Simulation summary

DD-r²SCANH gives Mg2PN3 (space group Cmc21) (+2.4% biaxial strain in the (100) plane, other dimensions held) a theoretical energy band gap of 5.68 eV. As measured, unstrained Mg2PN3 (Cmc21) has a band gap of 5.0 eV (powder, diffuse reflectance).

r2SCAN predicts that K4Au2PBi (space group Amm2) (under uniaxial strain of -1% in the [100] direction) has a theoretical energy band gap of 1.24 eV.

MS1 predicts that Zr3N (space group P6_322) (fixed Zr3O cell) has a theoretical energy band gap of 0.00 eV.

MS2 gives Zr2VSSe5 (space group P3m1) a theoretical energy band gap of 0.00 eV.

r2SCAN predicts that NiAs-type MgTe (space group P6_3/mmc) ((0001) plane strained biaxially by +3%) has a theoretical energy band gap of 1.16 eV. Experiment gives unstrained MgTe (F-43m) a band gap of 3.5 eV (quoted in the Experimental column of Table 1).

PBEsol gives CuPbSiP3 (space group Cm) (on the lattice of CuGeSiP3) a theoretical energy band gap of 0.00 eV.

r²SCAN+D3(BJ) gives CS14 (space group R-3m) a theoretical energy band gap of 2.57 eV.

HSE06 gives 21R-SiC a theoretical energy band gap of 2.76 eV. In the lab, SiC (R3m) shows a band gap of 2.86 eV (21R, exciton energy gap, at 4.2 or 6 K).

WC predicts that δ′-Ti2N (space group I4_1/amd) (under uniaxial strain of -1.2% in the [001] direction) has a theoretical energy band gap of 0.00 eV.

HSE06 gives BaLa2MgS5 (space group I4/mcm) (-2% uniaxial strain along [110]) a theoretical energy band gap of 2.28 eV.

HSE06 predicts that cubic Laves phase ZrCo2 has a theoretical energy band gap of 0.00 eV.

DSH gives CdH12TeO9 (space group R3) (at 1.5 gigapascals) a theoretical energy band gap of 7.76 eV.